Calculated properties

Cs6MnFeO6 [No. 4] by r²SCAN+U -> average volume per atom 23.6 Å³ per atom
Ba8AgP5 [No. 11] by r²SCAN+rVV10 -> average volume per atom 36.6 Å³ per atom
K2Ti5O11 [C2/m] by r²SCAN+U -> average volume per atom 13.8 Å³ per atom
Zn2NI [Pbca] by r²SCAN+rVV10 -> average volume per atom 19.5 Å³ per atom
Ti2VB4C [No. 166] by r2SCAN -> average volume per atom 8.6 Å³ per atom
LiAgAl2S4 [No. 82] by HSE06+D3 -> average volume per atom 19.7 Å³ per atom
Mg2ZnAs2 [Ibca], no spin by r²SCAN+rVV10 -> average volume per atom 22.1 Å³ per atom
Hf3W2Si3B [No. 193] by r2SCAN -> average volume per atom 15.1 Å³ per atom
VNiPt2 [No. 59] by r2SCAN -> average volume per atom 13.4 Å³ per atom
Gd5Y3O12 [No. 24] by r2SCAN -> average volume per atom 15.4 Å³ per atom
HfSi2O3N2 [No. 55] by r2SCAN -> average volume per atom 11.9 Å³ per atom
CuBeO2 [P42/mmc] by r²SCANh -> average volume per atom 8.6 Å³ per atom
Pt3In2Sb [No. 19] by r²SCAN+rVV10 -> average volume per atom 19.1 Å³ per atom
zinc blende tin carbide [No. 216] by HSE06 -> average volume per atom 15.9 Å³ per atom
Nb3Mo4 [No. 166] by r2SCAN -> average volume per atom 16.6 Å³ per atom
ZrSnO3 [No. 148] by MS2 -> average volume per atom 18.4 Å³ per atom
Sc3TiRu4 [Im-3m] by r2SCAN -> average volume per atom 15.8 Å³ per atom
PdCu5Zn6 [No. 164] by r2SCAN -> average volume per atom 12.7 Å³ per atom
Ga2MoN4 [No. 148] by r2SCAN -> average volume per atom 13.7 Å³ per atom
AgGeS [No. 164] by HSEsol -> average volume per atom 22.0 Å³ per atom
Sc6O5 [No. 12] by PBEsol -> average volume per atom 11.8 Å³ per atom
CoAlSi6 [R-3] by r2SCAN -> average volume per atom 15.0 Å³ per atom
AgBi4Te2 [No. 160] by r²SCAN+rVV10 -> average volume per atom 31.9 Å³ per atom
La2ZrS5 [No. 62] by r²SCAN+rVV10 -> average volume per atom 21.9 Å³ per atom; vs measured: volume = 21.71 Å³/atom (100 K, diffraction)